Simulation summary

| crystal | space group | measured | theory | result |
|---|---|---|---|---|
| orthorhombic MoO2Cl2 (dichlorodioxomolybdenum(VI)) | Fmm2, No. 42 | - | DFT-HSE06 | calculated Eg^dir 3.36 eV; calculated band gap including spin-orbit coupling 3.26 eV |
| rhombohedral Y3BiO6 | R-3, No. 148 | - | DFT-HSE06 | calculated Eg^dir 3.86 eV; calculated band gap including spin-orbit coupling 3.41 eV; volumetric mass density 6.15 g/cm^3; formation energy with respect to competing phases 94 meV/atom |
| chalcopyrite MgSnAs2 | I-42d | - | HSE06+D3 | calculated Eg^dir 1.47 eV; volumetric mass density 4.60 g/cm^3; formation energy with respect to competing phases 19 meV/atom |
| hexagonal ZnWN2 | P63mc, No. 186 | - | DFT-HSE06 | calculated Eg^dir 1.89 eV; volumetric mass density 10.97 g/cm^3; formation energy with respect to competing phases 5 meV/atom |
| cubic ordered In0.5Ga0.5F3 | Fm-3m, No. 225 | - | HSEsol | calculated Eg^dir 6.69 eV; calculated band gap including spin-orbit coupling 6.67 eV; volumetric mass density 4.10 g/cm^3; formation energy with respect to competing phases 13 meV/atom |
| orthorhombic KCdInAs2 | Pnma, No. 62 | - | HSE06+D3 | calculated Eg^dir 0.39 eV; volumetric mass density 5.21 g/cm^3 |
| trigonal CaGe2S2 | P-3m1, No. 164 | - | r²SCAN+rVV10 | calculated Eg^dir 0.68 eV |
| orthorhombic Pb2Ta2O7 (lead pyrotantalate) | Cmc21, No. 36 | - | DFT-HSE06 | calculated Eg^dir 4.26 eV |
| triclinic B9C2N9 | P1, No. 1 | - | DFT-HSE06 | calculated Eg^dir 3.52 eV |
| tetragonal Ti9Sn4O26 | P42/mnm, No. 136 | - | B3LYP | calculated Eg^dir 3.73 eV; calculated band gap including spin-orbit coupling 3.73 eV; volumetric mass density 5.07 g/cm^3; formation energy with respect to competing phases 46 meV/atom |
| orthorhombic ordered CdSb0.5As0.5 | Pca21, No. 29 | - | DFT-HSE06 | calculated Eg^dir 0.81 eV |
| tetragonal KCuB3Se | I4/mmm, No. 139 | - | DFT-r2SCAN | calculated Eg^dir 0.83 eV |
| tetragonal ordered Cd0.5Zn0.5Se | I-42d, No. 122 | Cd0.5Zn0.5Se (alloy, F-43m): band gap = 2.1 eV (experimental value quoted from Adachi's 2009 compilation) | DFT-HSE06 | calculated Eg^dir 1.90 eV |
| tetragonal RaLa2ZnTe5 | I4/mcm, No. 140 | - | DFT-HSE06 | calculated Eg^dir 0.89 eV |
| triclinic Mg2Ga2(CN2)5 | P-1, No. 2 | - | r²SCANh | calculated Eg^dir 3.70 eV; volumetric mass density 3.05 g/cm^3 |
| Na4CdP2 | P21/m | - | DFT-HSE06 | calculated Eg^dir 0.84 eV |